* ordered Sr0.5Ca0.5Y2S4 in R3m, neutral O in an interstitial position, 28-atom cell: hybrid DFT (HSE06) computed widest gap near the Fermi level 3.510 eV, computed gap between filled and empty levels 3.510 eV
* In4Ga4As3Sb5 in P1, P substituting for As (site 2 of 2), 1 in 6: hybrid DFT (HSE06) computed widest gap near the Fermi level 0.305 eV, computed gap between filled and empty levels 0.305 eV
* ErAgW2O8 in C2/m: DFT (r2SCAN) (remark: doubtful: the cell isn't fully relaxed) computed widest gap near the Fermi level 1.930 eV, computed gap between filled and empty levels 1.930 eV
* monoclinic MgWO4, Sr substituting for Mg, 25% Sr: DFT (r2SCAN) computed widest gap near the Fermi level 3.799 eV, computed gap between filled and empty levels 3.799 eV; vs observed: undoped MgWO4 (wolframite, monoclinic, P2/c): band gap = 4.06 eV
* Ga5AlAsSb5 in P3m1: CAM-B3LYP (remark: doubtful: the run may have ended in a false, metastable or unconverged electronic or spin state) computed widest gap near the Fermi level 1.141 eV, computed gap between filled and empty levels 1.141 eV
* n = 2 Ruddlesden–Popper Sr3Ti2O7, Ag substituting for Ti, 25% Ag: hybrid DFT (HSE06) (remark: doubtful: a missing or small moment may come from starting with too little spin, or none) computed widest gap near the Fermi level 1.183 eV, computed gap between filled and empty levels 0.000 eV, net spin moment of the cell 0.000 μB, largest spin moment on one atom 0.001 μB; vs observed: undoped Sr3Ti2O7 (layered perovskite, I4/mmm): band gap = 3.2 eV
* MnAlSi in I4mm, Ge substituting for Si, 1 in 16: N12-SX computed widest gap near the Fermi level 2.128 eV, computed gap between filled and empty levels 2.128 eV
* Y3Sc2In3N8 in Cm, neutral Y on the In site (site 3 of 3), 32-atom cell: hybrid DFT (HSE06) computed widest gap near the Fermi level 2.006 eV, computed gap between filled and empty levels 2.006 eV
* NaCl-type GaN, Ru substituting for Ga, 1 in 16: DFT (PBEsol) computed widest gap near the Fermi level 0.361 eV, computed gap between filled and empty levels 0.000 eV; vs observed: undoped GaN (2H, P63mc): band gap = 3.4 eV
* MgCd2ZnS4 in I-4: DFT (r2SCAN) computed widest gap near the Fermi level 2.334 eV, computed gap between filled and empty levels 2.334 eV
* Cu2ZnSiSTe3 in Cm, Cd substituting for Zn, 1 in 4: N12 computed widest gap near the Fermi level 0.510 eV, computed gap between filled and empty levels 0.510 eV
* KNiIrCl6 in P312, neutral Cl self-interstitial, 27-atom cell: hybrid DFT (HSE06) computed widest gap near the Fermi level 2.638 eV, computed gap between filled and empty levels 0.801 eV, net spin moment of the cell 7 μB, largest spin moment on one atom 1.662 μB